Computed values

copper selenite (CuSeO3) (P21/m, No. 11), at the lattice parameters of AgSeO3 by DFT-PBEsol -> density of states within about 0.4 eV of the Fermi level 0.450 states/eV per atom, spin polarisation near the Fermi level -26.68 %, largest spin moment on one atom 0.379 μB [measured: unstrained CuSeO3 (monoclinic, P21/c): ordered moment 0.46 μB (for Cu, 1.5 K, neutron diffraction)]